DFT results

PET-OMat-S (machine-learned potential) predicts that alpha-tungsten diphosphide ((100) in-plane biaxial strain of +2%) has a volume per atom of 15.3 Å^3/atom. When unstrained WP2 (C2/m) is measured, the volume is 14.60 Å³/atom (diffraction).